LDA predicts that Rb in Im-3m, cubic has a volume of 68 Å^3/atom. Experimentally, it has a volume of 88.56 Å³/atom (90 K, diffraction).

PBE gives MgOsYSc in F-43m, cubic a volume of 20 Å^3/atom.

PBE predicts that ZrO2 in P4_2/nmc, tetragonal ((001) in-plane biaxial strain of +3%) has a volume of 12 Å^3/atom. In experiments on unstrained ZrO2 (P42/nmc), the volume is 11.13 Å³/atom (diffraction).

PBEsol predicts that CrCaF4 in I4/mcm, tetragonal (ferromagnetic (101) planes stacked antiferromagnetically) has a theoretical direct band gap of 1.811 eV.

PET-MAD-S 1.6 (machine-learned potential) gives TaNbAsP in Imm2 (-0.8% biaxial strain in the (100) plane) an E(ε) − E(0) of 1.992 meV atom⁻¹ and an avg. in-plane stress (+ = tension) of -2.358 GPa.

PBE predicts that TaWCN in Pmm2 has a density of electronic states g(E) within roughly 0.2 eV on either side of the Fermi level of 0.078 states/eV per atom.

PBEsol gives CuSe in P63mc a density of electronic states g(E) within roughly 0.2 eV on either side of the Fermi level of 0.700 states/eV per atom and an average electron speed at the Fermi level of 4.762 10⁵ m/s.

PBEsol predicts that ordered Cd0.5Zn0.5WO4 in P2, monoclinic (uniaxial [100] strain of +2.4%) (remark: doubtful) has a mh* (harmonic average over directions) of 1.043 m_0.

PET-OMat-S+D3(BJ) (machine-learned potential) gives Ga4As3P in P-43m (on the lattice of In4As3P) (remark: without LO-TO splitting) a top zone-centre optical mode of 245 cm-1.

r2SCAN predicts that ordered GeS0.25Te0.75 in Pm, monoclinic (remark: doubtful) has an average electron effective mass of 0.22 m_0.

PBE gives Sn2AgPt in P-3m1, trigonal (keeping the PtCuSn2 lattice) a density of electronic states g(E) within roughly 0.2 eV on either side of the Fermi level of 0.406 states/eV per atom and an average electron speed at the Fermi level of 8.353 10⁵ m/s.

r2SCAN+D3(BJ) predicts that CdZnCl2Br2 in Cm (+3% biaxial strain in the (100) plane) has a volume of 26 Å^3/atom.

PBEsol gives SnPb3Se2Te2 in Pmmm, orthorhombic a heat of formation of -0.4 eV/atom.

LDA predicts that ordered Si0.5Ge0.4Sn0.1 in R3m, rhombohedral has a density of electronic states g(E) within roughly 0.2 eV on either side of the Fermi level of 0.091 states/eV per atom.

LDA gives D022 Al3Ta a lowest q = 0 optical phonon frequency ν_opt (minus sign if imaginary) of 162.0 cm-1.

PBE predicts that ordered Hf0.75Zr0.25SSe in P3m1, trigonal ((0001) in-plane biaxial strain of +2.4%) has a mh* (harmonic average over directions) of 0.600 m_0.

PET-MAD-S 1.6+D3(BJ) (machine-learned potential) predicts that Ca2H2ClBr in P4mm, tetragonal has a VRH shear modulus G of 24.32 GPa, an E_VRH of 59.14 GPa, an elastic constant C11 of 93.48 GPa, an elastic constant C12 of 19.17 GPa, an elastic constant C13 of 27.01 GPa and an elastic constant C33 of 29.23 GPa.

r2SCAN gives ordered Mg0.5Zn0.5 in P-6m2, hexagonal ((0001) in-plane biaxial strain of -0.75%) a volume of 18 Å^3/atom.

PBE gives CrHfN in Cmmm, orthorhombic (shear strain of +1.12% between the [100] and [001] directions) an average distance from each atom to its closest neighbor of 2.045 Å, a shortest Hf–neighbor distance in the first coordination shell of 2.220 Å and a longest Hf–neighbour distance in the first coordination sphere of 2.224 Å.

PBE predicts that Ba2TiMnO6 in P4/mmm (remark: not the ground state) has a calculated density of 6.266 g/cc, an average distance from each atom to its closest neighbor of 2.136 Å, an a of 5.600 Å, a c lattice constant of 4.001 Å and a ⟨dNN⟩ (Ti site, 6-fold coordination) of 2.005 Å.

PBEsol predicts that an ultrathin sheet of Bi2Te3 has a mean in-plane stiffness (2D Young's modulus) of 50.54 N/m.

PBE+D3(BJ) predicts that ordered WS0.5Se1.5 in P3m1, trigonal has a volume of 19 Å^3/atom.

EAM (force field) predicts that hcp Al in P63/mmc (+1% biaxial strain in the (0001) plane) has a volume of 17 Å^3/atom. As measured, unstrained Al (Fm-3m) has a volume of 16.41 Å³/atom (diffraction).

PBEsol predicts that In3Ca2As3 in P4mm, tetragonal has a density of electronic states g(E) within roughly 0.2 eV on either side of the Fermi level of 0.283 states/eV per atom.